DFT results

With r2SCAN+D4, we obtain for hexagonal Ba1 Sb1 (P$\bar{6}$2m, no. 189) a theoretical smallest direct gap of 0.804 eV.
With PET-OMat-S (machine-learned potential), we obtain for tetragonal Ba2 Sn1 Zn7 (P$\bar{4}$m2, no. 115) a volume of 23.6 Å³ per atom.
Calculations on tetragonal Cd2 Cu1 V1 (P4/mmm, no. 123) (at the lattice parameters of VCuGa$_{2}$) with GGA-PBEsol yield a mean distance to the nearest neighbour of 2.626 Å and a mean distance from the Cd site to its 12 nearest neighbours of 2.654 Å.
As measured, unstrained YVO4 (I41/amd) has a band gap of 3.7 eV (phosphor host, Eu activated). With HSE06 hybrid DFT, we obtain for scheelite-type yttrium vanadate (+1.2% isotropic strain within the (100) plane) a theoretical smallest direct gap of 4.460 eV, an energy relative to the unstrained cell of 2.204 meV/atom and a mean in-plane stress, positive in tension of 2.606 GPa.
With GGA-PBEsol, we obtain for monoclinic Ni1 Ti2 W3 (C2, no. 5) (4 GPa) a density of states within about 0.2 eV of the Fermi level of 0.960 states/eV per atom.
With DFT-LDA, we obtain for orthorhombic Hf4 Mo1 Ti1 (Amm2, no. 38) (2 GPa) a density of states within about 0.2 eV of the Fermi level of 1.251 states/eV per atom.
With GGA-PBEsol, we obtain for rhombohedral Co3 Ga2 Ge2 (R$\bar{3}$m, no. 166) a density of states within about 0.2 eV of the Fermi level of 0.300 states/eV per atom.
With GGA-PBEsol, we obtain for orthorhombic Ni4 Si3 Ti1 (Cmm2, no. 35) an elastic Debye temperature of 441.6 K.
In the lab, TlBiS2 (R-3m) shows a bulk modulus of 37.65 GPa (powder, equation of state under pressure). Calculations on TlBiS2 (R3m) with r2SCAN meta-GGA yield a bulk modulus of 39 GPa.
With r2SCAN meta-GGA, we obtain for GaAl2B2P5 (R3m) a volume of 16.8 Å³ per atom.
With DFT-LDA, we obtain for L12 Pt$_{3}$Al (-1.6% isotropic strain within the (110) plane) a volume of 14.1 Å³ per atom.
With r2SCAN+D3(BJ), we obtain for rhombohedral P2 S6 V1 (R3, no. 146) a theoretical band gap of 0.00 eV.
Calculations on Ti3W2Rh (P4/mmm) with DFT-LDA yield a density of states within about 0.4 eV of the Fermi level of 0.985 states/eV per atom.
Calculations on BaYPdNiO5 (P4mm) (at 5 GPa) with PBEsol+DMFT yield a largest lasting moment of a d shell in the paramagnet of 0.841 μB, a largest instantaneous moment of a d shell of 1.489 μB and a mass enhancement of the quasiparticles of 3.134.
With PET-MAD-S 1.6+D3(BJ) (machine-learned potential), we obtain for tetragonal Cu2 Hg1 Sn1 Te4 (I$\bar{4}$2m, no. 121) (-1.5% isotropic strain within the (100) plane) an energy relative to the unstrained cell of 1.963 meV/atom and a mean in-plane stress, positive in tension of -0.724 GPa.
With GGA-PBEsol, we obtain for tetragonal Bi1 In1 O8 Ta2 (I$\bar{4}$, no. 82) (at the lattice parameters of InBiV$_{2}$O$_{8}$) a hole mass (harmonic mean over directions) of 2.783 m_e.